LiScSTe (space group P3m1) by mBEEF (remark: doubtful: the cell isn't fully relaxed) => hole mass (harmonic mean over directions) 0.361 m_e
B33 NiTi by HSEsol (remark: without LO-TO splitting) => highest zone-center phonon frequency 269 cm-1
KF₃ (space group R-3m) by WC (remark: doubtful) => hole mass (harmonic mean over directions) 5.991 m_e
BaSrZnTeO6 (space group Cm) by HSE06 => volume 13.1 Å³/atom
In4As3Bi (space group Amm2) by AM05 => volume 30.8 Å³/atom
Ca₂Sn₃Al (space group Cm) by HSE06 => density of states within about 0.2 eV of the Fermi level 0.399 states/eV per atom
Hg₇S₂Se₃Te₂ (space group R3m) by r²SCAN+rVV10 => volume 29.6 Å³/atom
gallium mononitride by LDA => volume 11.2 Å³/atom; vs experimental value: volume = 11.52 Å³/atom (diffraction)
YScN₂ (space group Cmmm) by PBEsol => formation energy -1.89 eV/atom
Hf5In (space group P-62m) by PET-OMat-S (machine-learned potential) => formation energy -0.05 eV/atom
Hf₂TiSiO₈ (space group I-4m2) by HSE06+BSE => binding energy of the lowest direct exciton 0.589 eV, energy of the lowest bright exciton 4.938 eV, refractive index at 589 nm with excitons 2.095
MoW3O12 (space group Pm), +1.6% biaxial strain in the (001) plane by HSE06 => lattice constant a 3.985 Å, lattice constant b 7.509 Å, lattice constant c 7.579 Å, density 6.147 g/cm³, mean distance to the nearest neighbour 1.782 Å, strain normal to the (001) plane -1.323 %